Calculated properties

Within vdW-DF3-opt1, orthorhombic ordered GeSe$_{0.5}$Te$_{0.5}$ in Pmn2$_{1}$ (ε$_{biax}$ = -1.2% in the (010) plane) is found to have a calculated smallest direct gap of 0.512 eV.

ferroelectric LiTaO$_{3}$ in R3c (shear strain of +1.12% between the [0001] and [11-20] directions) was studied in HSE06, where its calculated smallest direct gap equals 5.322 eV, its energy relative to the unstrained cell equals 0.399 meV/atom and its shear stress equals 1.123 GPa. Experiment gives unstrained LiTaO3 (R3c) a smallest direct gap of 4.9 eV (298 K).

orthorhombic ordered Cd$_{0.25}$Hg$_{0.75}$S$_{0.25}$Te$_{0.75}$ in Pmm2 was studied in HSE06, where its calculated smallest direct gap equals 0.265 eV.

monoclinic Na$_{3}$TaF$_{8}$ in C2/c (ε$_{biax}$ = -2% in the (100) plane) was studied in evGW0@r2SCAN, where its calculated smallest direct gap equals 10.11 eV.

TlBiS2 in R3m was studied in DD-RSH-CAM, where its calculated smallest direct gap equals 0.771 eV. Measurements on TlBiS2 (R-3m) find a band gap of 0.4 eV.

Within HSE06, orthorhombic Cu$_{2}$SnTe$_{3}$ in Imm2 (pressurized to 2 GPa) (remark: doubtful) is found to have a calculated smallest direct gap of 0.375 eV.

AlBiO3 in C2/m (-1% biaxial strain in the (001) plane) was studied in HSE06, where its calculated smallest direct gap equals 3.929 eV and its median energy of the optical transitions equals 7.774 eV.

Mn2GeSe4 in I-42m (-0.8% uniaxial strain along [001]) was studied in HSE06, where its calculated smallest direct gap equals 2.391 eV and its largest spin moment on one atom equals 4.338 μB.

Within HSE06, tetragonal Zn$_{4}$O$_{3}$S in I-42m (+0.8% strain applied along the [110] axis) is found to have a calculated smallest direct gap of 2.286 eV, a hole mass (harmonic mean over directions) of 0.566 m_e, an energy relative to the unstrained cell of 0.279 meV/atom and a uniaxial stress, positive in tension of 0.936 GPa.

hexagonal CsNbS$_{2}$ in P-6m2 was studied in WC (remark: doubtful: the gap is so narrow that the bands may be crossed or inverted), where its calculated smallest direct gap equals 0.867 eV.

tetragonal AgAlSe$_{2}$ in P-4m2 (ε$_{biax}$ = -1.5% in the (001) plane) was studied in HSE06, where its calculated smallest direct gap equals 1.891 eV, its median energy of the optical transitions equals 6.695 eV, its energy relative to the unstrained cell equals 2.369 meV/atom and its mean in-plane stress, positive in tension equals -1.062 GPa. Experiment gives unstrained AgAlSe2 (chalcopyrite, I-42d) a band gap of 2.55 eV.

delafossite ScCuO2 in R-3m (+1.5% biaxial strain in the (0001) plane) was studied in AM05, where its calculated smallest direct gap equals 2.332 eV. When unstrained ScCuO2 (3-layer polytype, R-3m) is measured, the optical gap is 3.88 eV (powder, UV-vis absorption spectra).